r2SCAN+rVV10 run on CaB2C6 (#42) finished: volume per atom = 11.3 Å³ per atom
r2SCAN run on Pd5MgTe (#123) finished: volume per atom = 17.0 Å³ per atom
r2SCAN run on cubic NaClO3 finished: volume per atom = 14.0 Å³ per atom; vs experiment: volume 14.18 Å³/atom (diffraction)
r2SCAN run on CaLiSb (#62) finished: volume per atom = 24.6 Å³ per atom
r2SCAN run on BaPd5Ge3 (Cmcm) finished: volume per atom = 18.8 Å³ per atom
HSE06 run on InCd2NaTe4 (#121) finished: volume per atom = 37.0 Å³ per atom
r2SCAN+U+rVV10 run on Cu2Nd4O7 (#12) finished: volume per atom = 14.7 Å³ per atom
r2SCAN run on MoSc2Ge2 (#127) finished: volume per atom = 18.0 Å³ per atom
r2SCAN run on GaNi2S3 (#9) finished: volume per atom = 17.7 Å³ per atom
r2SCAN run on Na3Ti8O16 (Pm) finished: volume per atom = 10.7 Å³ per atom
HSE06 run on benitoite-type BaSi4O9 finished: volume per atom = 12.3 Å³ per atom
PBEsol run on Heusler InAu2Er finished: volume per atom = 20.0 Å³ per atom; vs experiment: volume 20.21 Å³/atom (diffraction)
r2SCAN run on PdAgNaSe2 (#12) finished: volume per atom = 23.7 Å³ per atom
r2SCAN run on CuBTeSe (#9) finished: volume per atom = 19.2 Å³ per atom
r2SCAN+rVV10 run on Dy2GaSn (P21/m) finished: volume per atom = 25.1 Å³ per atom
r2SCAN run on HoFe2B2 (I4/mmm) finished: volume per atom = 11.6 Å³ per atom
r2SCAN run on BaNiIn2 (Cmcm) finished: volume per atom = 25.9 Å³ per atom
r2SCAN run on BaSbTe3 (#19) finished: volume per atom = 36.9 Å³ per atom; vs experiment: volume 35.51 Å³/atom (diffraction)
r2SCAN run on Ta5Ti2 (#12) finished: volume per atom = 17.8 Å³ per atom
r2SCAN+U run on 2H-BaNiO3 (P63/mmc) finished: volume per atom = 13.2 Å³ per atom; vs experiment: volume 13.20 Å³/atom (diffraction)
r2SCAN run on Cd2SnGeN4 (Pmn21) finished: volume per atom = 14.3 Å³ per atom
HSE06 run on CaBiTaO5 (Pbca) finished: volume per atom = 14.4 Å³ per atom
r2SCAN run on InMgCuTe3 (#122) finished: volume per atom = 31.5 Å³ per atom
HSE06 run on MgCdS2 (P-4m2) finished: volume per atom = 24.0 Å³ per atom